1. monoclinic LiCsO (P21/m): a learned potential, on a structure that the potential relaxed and DFT didn't volume by a learned potential, on a structure that it relaxed and DFT didn't 19.11 Å³ per atom, formation energy by a learned potential, on a structure that it relaxed and DFT didn't -1.589 eV per atom, energy above rivals by a learned potential, on a structure that it relaxed and DFT didn't 36 meV per atom
2. Na3BO3 (Cmcm): a learned potential, on a structure that the potential relaxed and DFT didn't volume by a learned potential, on a structure that it relaxed and DFT didn't 11.57 Å³ per atom, formation energy by a learned potential, on a structure that it relaxed and DFT didn't -2.180 eV per atom, energy above rivals by a learned potential, on a structure that it relaxed and DFT didn't 51 meV per atom; vs observed: Na3BO3 (P21/c): volume = 12.18 Å³/atom (diffraction)
3. CuFe2O4 (I-42d): a learned potential, on a structure that the potential relaxed and DFT didn't volume by a learned potential, on a structure that it relaxed and DFT didn't 11.53 Å³ per atom, formation energy by a learned potential, on a structure that it relaxed and DFT didn't -1.326 eV per atom, energy above rivals by a learned potential, on a structure that it relaxed and DFT didn't 144 meV per atom; vs observed: CuFe2O4 (phase not stated): formation enthalpy = -230.69 kcal/mol (single crystal, 298 K)
4. SrSnN2 (R-3m): a learned potential, on a structure that the potential relaxed and DFT didn't volume by a learned potential, on a structure that it relaxed and DFT didn't 14.20 Å³ per atom, formation energy by a learned potential, on a structure that it relaxed and DFT didn't -0.397 eV per atom, energy above rivals by a learned potential, on a structure that it relaxed and DFT didn't 67 meV per atom
5. Ca2Rh2Ge (Fdd2): a learned potential, on a structure that the potential relaxed and DFT didn't volume by a learned potential, on a structure that it relaxed and DFT didn't 20.66 Å³ per atom, formation energy by a learned potential, on a structure that it relaxed and DFT didn't -0.622 eV per atom, energy above rivals by a learned potential, on a structure that it relaxed and DFT didn't 16 meV per atom
6. tetragonal WBiNaSO8 (I-4): a learned potential, on a structure that the potential relaxed and DFT didn't volume by a learned potential, on a structure that it relaxed and DFT didn't 12.14 Å³ per atom, formation energy by a learned potential, on a structure that it relaxed and DFT didn't -1.842 eV per atom, energy above rivals by a learned potential, on a structure that it relaxed and DFT didn't 56 meV per atom
7. monoclinic WAg3O3F3 (P21/m): a learned potential, on a structure that the potential relaxed and DFT didn't volume by a learned potential, on a structure that it relaxed and DFT didn't 14.09 Å³ per atom, formation energy by a learned potential, on a structure that it relaxed and DFT didn't -1.486 eV per atom, energy above rivals by a learned potential, on a structure that it relaxed and DFT didn't 82 meV per atom
8. monoclinic BeLi3RbO3 (P21): a learned potential, on a structure that the potential relaxed and DFT didn't volume by a learned potential, on a structure that it relaxed and DFT didn't 10.64 Å³ per atom, formation energy by a learned potential, on a structure that it relaxed and DFT didn't -2.201 eV per atom, energy above rivals by a learned potential, on a structure that it relaxed and DFT didn't 20 meV per atom